Simulation summary

## GaMoB in Cmcm, orthorhombic
r2SCAN results
volume per atom: 12 Å³/atom

## Ti2RhCu2Ge2Si2 in Cmce
r2SCAN results
volume per atom: 14 Å³/atom

## Y6B in R-3, rhombohedral
r2SCAN results
volume per atom: 31 Å³/atom

## AlAuZr in F-43m, cubic
r2SCAN results
volume per atom: 21 Å³/atom

## Cs2IF in R-3m
r2SCAN results
volume per atom: 40 Å³/atom

## Sc2PtCuO6 in C2/m, monoclinic
r2SCAN results
volume per atom: 11 Å³/atom

## Zr3Sc2O4N2I4 in P-3m1, trigonal
r²SCAN+rVV10 results
volume per atom: 19 Å³/atom

## ScTa3N6 in Cm
r2SCAN results
volume per atom: 14 Å³/atom

## Sn2PtMg in Cmce, orthorhombic
r2SCAN results
volume per atom: 22 Å³/atom

## Zn2MnHf in P6_3/mmc, hexagonal
r2SCAN results
volume per atom: 16 Å³/atom

## IrMg3O5 in C2/m, monoclinic
r2SCAN results
volume per atom: 10 Å³/atom

## PdHfO2 in R-3m
r2SCAN results
volume per atom: 14 Å³/atom

## Ag12Au3Te6SBr in R3
r²SCAN+rVV10 results
volume per atom: 23 Å³/atom

## Ag2S in Cmcm
r²SCAN+rVV10 results
volume per atom: 19 Å³/atom
experiment: Ag2S (P21/c): volume = 18.90 Å³/atom (diffraction)

## InCoBaO4 in I4/mcm, tetragonal
r²SCAN+U results
volume per atom: 18 Å³/atom

## Pa2SbTe in P63/mmc
r²SCAN+rVV10 results
volume per atom: 29 Å³/atom